Calculated properties

According to PBEsol, tetragonal Ga4AlN5 (I-4m2) has an electron effective mass m* of 0.18 mₑ.
Experimentally, Co2MnGa (Fm-3m) at ambient pressure has a band gap of 0 eV (a metal, no gap). According to PBEsol, Heusler Co2MnGa (Fm-3m) (P = 12 GPa) has a theoretical band gap of 0.00 eV.
According to PBE+U, trigonal Na14MnNiO9 (P3) has a cell volume per atom of 14.6 Å³ per atom.
According to PET-OMAD-S (machine-learned potential), hexagonal Ir11Ni (P-6m2) (P = 6 GPa) (remark: without LO-TO splitting) has a highest optical phonon frequency at Γ of 273 1/cm.
Experiment gives BaTiO3 (P4mm) a formation enthalpy of -1660 kJ/mol (298 K, Barin's thermochemical tables). At the LDA level, cubic BaTiO3 (Pm-3m) (remark: doubtful: it includes the strain energy of another functional's geometry) shows an enthalpy of formation of -3.51 eV/atom.
At the PET-OMat-S (machine-learned potential) level, trigonal ZrCr2N3 (P-3m1) shows a modulus of rigidity (Hill average) of 128.6 GPa, a polycrystalline Young's modulus (Hill) of 312.4 GPa, an elastic stiffness constant C11 of 391.6 GPa, an elastic stiffness constant C12 of 95.92 GPa, an elastic stiffness constant C13 of 100.5 GPa and an elastic stiffness constant C33 of 279.5 GPa.
At the HSE03 level, Cu2FeSnS4 (Fmm2) shows a net spin moment of 0.00 μ_B/atom.
According to PBEsol, EuSnSb2 (P3m1) has a Fermi velocity averaged over the Fermi surface of 1.283 10⁵ m/s and a largest on-site spin moment of 6.525 Bohr magnetons.
According to PBE, Ta2HfNbV2C4 (Pm) has an a of 5.411 Å, a unit-cell edge length b of 3.123 Å, a lattice constant c of 7.514 Å, a density ρ of 10.55 g/cm³, a mean NN distance of 2.145 Å and a lattice angle β of the conventional cell of 103.8 degrees.
At the PBEsol level, a 2D form of MoSSe (+4.8% equibiaxial in-plane strain) shows an EA of 4.62 eV.
According to PBEsol, orthorhombic V2SeS (Pmmn) (under biaxial strain of -0.8% in the (010) plane) has a cell volume per atom of 13.9 Å³ per atom.
According to PBE, Pt4AgLiIn2 (P4/mmm) (on the lattice of Pt4AgCuIn2) has an average DOS within approximately ±0.2 eV of the Fermi level of 0.296 states/eV per atom.
According to PET-OMAD-S (machine-learned potential), tetragonal GeSb2Se2Te2 (I-4m2) has a frequency of the lowest Γ-point optical mode (negative values denote imaginary frequencies) of -97.95 1/cm.
In experiments on unstrained FeB (Pnma), the ordered moment is 1.1 μB (for Fe, 4 K, magnetisation). According to rev-vdW-DF2, tetragonal FeB (I41/amd) (in the MoB lattice) has an average DOS within approximately ±0.2 eV of the Fermi level of 0.715 states/eV per atom, a spin polarization around the Fermi energy of -31.35 % and a largest on-site spin moment of 2.195 Bohr magnetons.
At the PBE level, tetragonal Ba2Ti2Co2As4O (I4/mmm) (under biaxial strain of +1.2% in the (001) plane) shows a cell volume per atom of 20.3 Å³ per atom.
According to PBE+U, NaMn4F13 (I-4) has a cell volume per atom of 12.0 Å³ per atom.
At the PBE level, normal spinel MgGa2O4 (under biaxial strain of -1% in the (001) plane) (remark: doubtful) shows a hole effective mass (harmonic mean over directions) of 1.470 mₑ.
Measurements on CuI (F-43m) find a longitudinal speed of sound of 2.797 km/s (zincblende, single crystal, 300 K, Hill average of single-crystal constants, ultrasonic pulse) and a Debye temperature of 181 K (zincblende). At the GFN1-xTB (tight binding) level, marshite (CuI) shows a Poisson's ratio νH in the Hill approximation of 0.356, a polycrystalline P-wave velocity of 3.772 km/s, a transverse wave speed cT in a polycrystalline solid of 1.785 km/s and an elastic Debye temperature θD of 193.1 K.
According to PBEsol, HfSi3O8 (Cmmm) has a density ρ of 5.952 g/cm³, a mean NN distance of 1.820 Å, an a of 6.057 Å, a unit-cell edge length b of 6.295 Å, a lattice constant c of 5.717 Å and an average nearest-neighbor distance at the 6-coordinate Hf site of 2.030 Å.
Experiment gives SrZn2Sb2 (P-3m1) a band gap of 0.27 eV (polycrystal, thermal gap from the Seebeck maximum). At the WC level, trigonal SrZn2Sb2 (P-3m1) shows a theoretical band gap of 0.00 eV.
According to SevenNet-l3i5+D3(BJ) (machine-learned potential), monoclinic NaCdBO3 (C2/c) has an enthalpy of formation of -1.84 eV/atom.
At the GFN1-xTB (tight binding) level, rhombohedral SnGe7 (R3m) (under biaxial strain of +1.5% in the (0001) plane) shows a cell volume per atom of 25.7 Å³ per atom.
Experimentally, unstrained TiO2 (phase not stated) has a refractive index of 2.7. Experimentally, unstrained TiO2 (rutile, P42/mnm) has an electronic permittivity of 7.37 (weighted mean over directions) and a size of the birefringence of 0.287 (mean value). According to PBEsol, cubic TiO2 (Fd-3m) (under biaxial strain of -2.4% in the (001) plane) has a frequency of the lowest Γ-point optical mode (negative values denote imaginary frequencies) of -64.48 1/cm, a mean electronic dielectric constant ε∞ of 3.227, a directionally averaged long-wavelength refractive index of 1.796 and a birefringence n∥ − n⊥ relative to the optic axis of 0.058.
As measured, ZnO (P63mc) has a volume of 11.90 Å³/atom (298 K, diffraction). According to r2SCAN+D3(BJ), ZnO (F-43m) has a cell volume per atom of 11.6 Å³ per atom.
At the PBEsol level, monoclinic NbWAsP3 (Cm) (P = 16 GPa) shows a cell volume per atom of 14.4 Å³ per atom.
At the r²SCAN level, tetragonal In2AlAs3 (I-4m2) (under biaxial strain of -1.2% in the (110) plane) shows a frequency of the lowest Γ-point optical mode (negative values denote imaginary frequencies) of 52.92 1/cm.
At the PBE level, trigonal PtCuAl3 (P3m1) (under biaxial strain of +1% in the (0001) plane) shows a frequency of the lowest Γ-point optical mode (negative values denote imaginary frequencies) of 100.8 1/cm.
At the PET-OMAD-S (machine-learned potential) level, tetragonal BaSrTi2O6 (P4/mmm) (under biaxial strain of +1.2% in the (100) plane) shows a cell volume per atom of 12.4 Å³ per atom.
At the PBE level, Na2Pt (P63/mmc) (+1% biaxial strain in the (10-10) plane) shows an E_strain of 0.399 meV atom⁻¹ and a half-trace of the in-plane stress tensor (compression negative) of 0.426 GPa.
At the MACE-MPA-0 (machine-learned potential) level, rhombohedral RuCoNi2Si8 (R-3m) (under biaxial strain of +3.6% in the (11-20) plane, other dimensions fixed) shows an E_strain of 36.76 meV atom⁻¹ and a half-trace of the in-plane stress tensor (compression negative) of 10.87 GPa.
At the PBEsol level, orthorhombic Ru2NiAl3 (Cmmm) (under biaxial strain of +1.5% in the (001) plane, other dimensions fixed) (remark: doubtful: the average over energy may be far from the value at the Fermi level itself, and can even change the other way) shows an average DOS within approximately ±0.2 eV of the Fermi level of 0.280 states/eV per atom.
According to LDA, ZnGeN2 (R3m) has a modulus of rigidity (Hill average) of 79.79 GPa, a polycrystalline Young's modulus (Hill) of 207.3 GPa, an elastic stiffness constant C11 of 296.4 GPa, an elastic stiffness constant C12 of 126.1 GPa, an elastic stiffness constant C13 of 89.58 GPa and an elastic stiffness constant C33 of 342.7 GPa.